Computed values

Formula, Space group, System, Functional, Remark, Calculated bandgap [eV], experiment
Mo4SSe7, P3m1, -, GFN1-xTB (tight binding), doubtful: it relaxed to a cell whose proportions differ from the given one's by over 8%, 0.58, -
omeiite (As2Os), "Pnnm, #58", -, GW (G0W0 from PBE), -, 1.01, band gap 0.9 eV (C18)
tetragonal HfO3Sr, "P4/mbm, #127", -, DFT-r2SCAN, -, 4.28, "HfO3Sr (cubic perovskite, Pm-3m): band gap 6.1 eV"
cubic F3In, "Pm-3m, #221", "-3.6% biaxial strain in the (001) plane, other dimensions held", DFT-PBEsol, -, 4.28, unstrained F3In (R-3c): band gap 8.2 eV
tetragonal Ag2FLi2P, "P4mm, #99", at 10 GPa, DFT-r2SCAN, -, 0.00, -
trigonal ordered Hg0.5Zn0.5S0.875Se0.125, "P3m1, #156", -, DFT-HSE06, -, 1.05, -
tetragonal Al2LaO6Y, "I-42m, #121", "-3.6% uniaxial strain along [100], other dimensions held", HSE06@PBE, -, 5.28, -
LuAlO3, P63/mmc, -, HSE06@PBE, -, 5.52, -
HfWO5, C2, "+3.6% biaxial strain in the (100) plane, other dimensions held", HSE06@PBE, -, 3.98, -
rhombohedral CrRu3Si4, "R3, #146", -, DFT-r2SCAN, -, 0.00, -
CdO6Pb5, -, "nanosheet, +1% uniaxial strain in its plane, at right angles to a shortest lattice vector", HSE06@PBE, -, 3.25, -
monoclinic InLa2O6Sc, "P21/c, #14", +2.4% biaxial strain in the (001) plane, r²SCAN+SOC, -, 4.73, -
wurtzite AlN, "P63mc, #186", -, PBE0, -, 6.46, band gap 6.0 eV (hexagonal)
monoclinic CdMnTe2, "Cm, #8", +3.6% uniaxial strain along [010], DFT-PBE, -, 0.96, "unstrained CdMnTe2 (alloy, F-43m): band gap 2.1 eV (293 K, optical absorption edge)"
orthorhombic CoPW, "Pnma, #62", -, DFT (LDA), -, 0.00, -
rhombohedral ordered GaP0.6As0.4, "R3m, #160", -4.5% uniaxial strain along [1-100], vdW-DF2, -, 0.46, "unstrained GaP0.6As0.4 (alloy, F-43m): band gap 2.1 eV (300 K)"
Mn3FeNi12, P4/mmm, "+4.5% biaxial strain in the (001) plane, other dimensions held", DFT (LDA), -, 0.00, -
monoclinic AlAs2LiO7, "C2, #5", -, PBE0@PBE, -, 5.77, -
orthorhombic BiIr2NbS8, "Pmn21, #31", +2% biaxial strain in the (001) plane, PBE0, "doubtful: the step to a band edge, which was taken from another method's bands, may not hold here", 1.18, -
monoclinic ordered W0.25Mo0.75O3, "Pm, #6", "+2% uniaxial strain along [100], other dimensions held", DFT-HSE06, -, 2.99, -
HfSn2SiO8, Cmm2, -2.25% uniaxial strain along [010], HSE06@PBE, -, 3.86, -
BiMn2PS6, -, nanosheet, DFT-r2SCAN, -, 0.00, -
hexagonal MnTe, "P63/mmc, #194", -, WC+SOC, -, 0.00, band gap 1.27 eV (NiAs type)
tetragonal LuPd2Si2, "I4/mmm, #139", -, DFT-PBEsol, -, 0.00, "band gap 0 eV (a metal, no gap)"